GaInSSe (Cm, No. 8) was studied in PET-OMAD-S+D3(BJ) (machine-learned potential), where its E_form equals -0.55 eV per atom.
CuIrRbCs₃C₄ (P3m1, No. 156) was studied in DFT (PBE) (remark: doubtful: it includes the strain energy of another functional's geometry), where its mixing energy relative to Rb₄IrCuC₄ and Cs₄IrCuC₄ in the P-3m1 structure equals 2.573 meV atom⁻¹.
the GaAuPAs(11-20) surface (R3m, No. 160) (3.9-Å-thick slab) was studied in DFT (PBE), where its average nearest-neighbor distance equals 2.354 angstrom, its geometric slab thickness excluding atomic radii equals 2.494 angstrom and its shortest interatomic contact equals 2.285 angstrom.
A (10-10)-oriented surface of indium nitride (InN) (9.3-Å-thick slab) was studied in DFT (r2SCAN), where its calculated minimum direct band gap equals 0.480 eV. As measured, bulk InN (P63mc) has a band gap of 0.7 eV (approximate).
Within DFT (PBEsol), umangite (Cu₃Se₂) is found to have a cell volume per atom of 17.0 Å³/atom. Experimentally, it has a volume of 17.56 Å³/atom (diffraction).
A neutral vacant S site (site 5 of 6) in a sheet of NbTaPdS₆ (supercell size: 27 atoms, reference: pure elements) was studied in DFT (LDA) (remark: doubtful: it includes the strain energy of another functional's geometry), where its formation energy equals 2.08 eV.
GeSnSiN4 (Cm) was studied in DFT (PBE), where its mixing energy relative to GeSi₂N₄ and GeSn₂N₄ in the R3m structure equals 60.13 meV atom⁻¹.
Within CHGNet 0.3.0 (machine-learned potential), the TiWO₄(100) surface (I-4m2, No. 119) (5.9-Å-thick slab) is found to have a surface formation energy of 0.55 J m-2.
Within PBE+D3, a neutral vacant Bi site in a sheet of InBiBr₆ (in-plane strain εxx = εyy = +2.4%, 32 atoms per cell) is found to have a VBM depth below vacuum of 6.90 eV.
Within DFT (PBE), the In₂Zn(101) surface (I4/mcm, No. 140) (10.5-Å-thick slab) (remark: doubtful: it includes the strain energy of another functional's geometry) is found to have a surface formation energy of 0.43 J m-2.
Within DFT (PBEsol), the (111) surface of NiSi2 (Fm-3m) (12.5 Å film) is found to have an average nearest-neighbor distance of 2.315 angstrom, a geometric slab thickness excluding atomic radii of 10.68 angstrom and a shortest interatomic contact of 2.297 angstrom.
the baddeleyite-type TaNO(001) surface (10.2-Å-thick slab) was studied in SevenNet-0 (machine-learned potential), where its surface formation energy equals 1.49 J m-2.
the B4 magnesium selenide(11-20) surface (4.2-Å-thick slab) was studied in PBE+D3(BJ), where its electron affinity equals 3.21 eV.
the Mo₂Ta₂AsP₃(010) surface (Cm, No. 8) (5.0-Å-thick slab) was studied in DFT (PBEsol), where its average nearest-neighbor distance equals 2.420 angstrom, its geometric slab thickness excluding atomic radii equals 3.959 angstrom and its shortest interatomic contact equals 2.338 angstrom.
The (110) surface of CoNiAl2 (P4/mmm) (6.1 Å film) was studied in PET-OMat-S (machine-learned potential), where its surface formation energy equals 1.77 J m-2.
the Ruddlesden-Popper barium orthoplumbate(001) surface (I4/mmm, No. 139) (19.9-Å-thick slab) was studied in DFT (PBEsol), where its VBM depth below vacuum equals 4.03 eV.
CdMgGa₂In₂O₈ (Pm, No. 6) was studied in DFT (PBE) (remark: doubtful: it includes the strain energy of another functional's geometry), where its mixing energy relative to InGaMgO₄ and InGaCdO₄ in the R3m structure equals 6.991 meV atom⁻¹.
Within DFT (r2SCAN), Ga₂Mg₄Ag₂Se₇S (Pm, No. 6) is found to have an E_form of -1.02 eV per atom.
A sheet of Sn2S3Se (Cm) (2 layers) was studied in r2SCAN+D3(BJ), where its average nearest-neighbor distance equals 2.592 angstrom, its geometric thickness (center to center of the outermost atoms) equals 9.131 angstrom and its mean spacing of neighbouring layers equals 6.058 angstrom.
Within revPBE, Co₉Rh₂Ir (P-62m, No. 189) is found to have a D(E) averaged from about 0.4 eV below to about 0.4 eV above EF of 1.089 states/eV per atom, a spin polarisation in the vicinity of the Fermi level of -35.30 % and a highest spin magnetic moment among all atomic sites of 1.848 μ_B.
Within HSE06@PBE, a neutral vacant B site (4-fold site) in α-bismuth triborate (30-atom supercell) is found to have a calculated widest gap in the density of states around EF of 2.407 eV, a calculated E_LUMO − E_HOMO of 1.548 eV, a net spin magnetisation per cell of 3 μ_B and a highest spin magnetic moment among all atomic sites of 0.464 μ_B. As measured, undoped BiB3O6 (C2) has a band gap of 4.55 eV (single crystal).
Within HSE06+D3(BJ), the (110) surface of rock-salt CsCl (Fm-3m) (7.5 Å film) is found to have an electron affinity of 1.23 eV.
Zn4SnGeSi2N8 (P1) was studied in PW91, where its cell volume per atom equals 11.7 Å³/atom.
NbVSe₄ (P2₁/c, No. 14) was studied in DFT (PBEsol), where its cell parameter a equals 6.500 angstrom, its lattice parameter b equals 6.372 angstrom, its unit-cell edge length c equals 6.500 angstrom, its D_calc equals 6.396 g/cm³, its average nearest-neighbor distance equals 2.487 angstrom and its β angle of the conventional unit cell equals 117.5 °.
Within DFT (LDA), a (001) film of TiCu2 (about 9 Å thick (on the ordered crystal's own axes), with Co for the outermost Cu) is found to have a vacuum work function of 4.54 eV.
Within PET-MAD-S 1.6 (machine-learned potential), Zn₃Hg₅CdMg₃S₁₂ (P31m, No. 157) is found to have a cell volume per atom of 23.5 Å³/atom.
ordered In₀.₈Al₀.₂P (R3m, No. 160) was studied in PBE+D3(BJ), where its stiffness matrix element C13 equals 38.87 GPa, its stiffness matrix element C33 equals 130.1 GPa and its stiffness matrix element C44 equals 28.84 GPa.
Within DFT (PBE), LuOs2 (P63/mmc) is found to have a cell volume per atom of 17.4 Å³/atom.
The (001) surface of GeSi3 (C2/m) (13.4 Å film, hydrogen-capped) was studied in DFT (PBE), where its E_surf with the bulk solid and H₂ molecules as reference states equals 0.495 J m-2.
Within DFT (PBEsol), the chalcopyrite zinc germanium arsenide(110) surface (I-42d, No. 122) (10.2-Å-thick slab) is found to have a calculated minimum direct band gap of 0.736 eV. Experiment gives bulk ZnGeAs2 (chalcopyrite, I-42d) a band gap of 1.15 eV (300 K).
A freestanding sheet of Mo₄S₆TeSe was studied in HSE06@PBE, where its calculated bandgap energy equals 2.08 eV.
AgCu3O2 (Cmce) was studied in MACE-MPA-0+D3(BJ) (machine-learned potential), where its E_form equals -0.35 eV per atom.